Q: What does PBEsol give for PbSiGe2 [P-4m2]?
A: The average volume per atom is 26 Å³/atom.

Task: estimate the PBE result for B4AlSbAs4 [Cm] (+3% shear strain between [010] and [001]).
Answer: calculated energy gap 0.5 eV

Q: What does rev-vdW-DF2 give for a freestanding sheet of WMoSe3Te?
A: The calculated lowest direct band-gap energy E_dir is 1.368 eV.

Q: What does PBE give for Ti2Ni2InP [R3m] (on the lattice of Ti2Ni2AlP)?
A: The average nearest-neighbor distance is 2.331 Å and the average distance from the In site to its 10 nearest neighbors is 2.709 Å.

Q: What does SevenNet-0 (machine-learned potential) give for BaSnHf2O6 [I-42m] (remark: without LO-TO splitting)?
A: The highest-frequency Γ mode without LO–TO splitting is 778 cm-1.

Q: What does r2SCAN give for RuBi2FeO6 [C2/m]?
A: The magnetization M is 0.6 μB/atom.

Q: What does PBEsol give for cubic CsPbBr3 [Pm-3m] (+1.6% uniaxial strain along [111])?
A: The reciprocal of the direction-averaged inverse hole effective mass is 0.135 mₑ, the elastic strain energy is 0.380 meV per atom and the stress along the uniaxial loading direction (positive for tension) is 0.181 GPa.
In the lab, unstrained CsPbBr3 (Pnma) shows a hole mass of 0.24 m_e (single crystal, angle-resolved photoelectron spectroscopy).

Task: estimate the PET-OMat-S (machine-learned potential) result for L10 NiFe.
Answer: average volume per atom 11 Å³/atom
In experiments on NiFe (P4/mmm), the volume is 11.49 Å³/atom (diffraction).